Calculated properties

rhombohedral bismuth vanadium fluoride BiVF₆ (space group R3̄), at the lattice parameters of BiCrF₆; r²SCAN (remark: doubtful: it relaxed to a cell whose proportions differ from the given one's by over 8%); max. atomic spin moment ms: 1.854 Bohr magnetons
tetragonal Ag₂CoSiTe₄ (space group I4̄); HSE (remark: not the ground state); max. atomic spin moment ms: 2.516 Bohr magnetons
wolframite NiWO₄, under 8 GPa; HSE; max. atomic spin moment ms: 1.709 Bohr magnetons; vs measured: NiWO4 (P2/c): ordered moment 2.25 μB (for Ni, by neutron diffraction, on a single crystal)
trigonal rubidium zinc chromium fluoride RbZnCrF₆ (space group P312); DFT-LDA; max. atomic spin moment ms: 2.356 Bohr magnetons
orthorhombic nickel silver fluoride NiAgF₄ (space group Cmmm); HSE; max. atomic spin moment ms: 1.780 Bohr magnetons
trigonal Mg₃Mn₃Se₂Te₄ (space group P3m1); HSE; max. atomic spin moment ms: 4.549 Bohr magnetons
trigonal vanadium tin platinum telluride VSn₂PtTe₈ (space group P3̄m1); HSE; max. atomic spin moment ms: 2.028 Bohr magnetons
tetragonal barium strontium iron selenide Ba₂SrFeSe₆ (space group I4/m); HSE; max. atomic spin moment ms: 3.486 Bohr magnetons
orthorhombic titanium vanadium oxide TiVO₄ (space group Pmc2₁), +1.5% equibiaxial strain in (001); PBEsol+U; max. atomic spin moment ms: 1.079 Bohr magnetons
cubic strontium manganese oxide Sr₃MnO (space group Pm3̄m); vdW-DF2; max. atomic spin moment ms: 3.900 Bohr magnetons; νH: 0.261; polycrystalline longitudinal sound velocity: 4.001 km s⁻¹; polycrystalline transverse sound velocity: 2.276 km s⁻¹; elastic Debye temperature θD: 244.1 K
tetragonal Am₂O₂BrCl (space group P4mm), +2% equibiaxial strain in (100); HSE; max. atomic spin moment ms: 5.976 Bohr magnetons
monoclinic strontium magnesium nickel fluoride SrMg₂NiF₈ (space group P2/m); SOGGA; max. atomic spin moment ms: 1.690 Bohr magnetons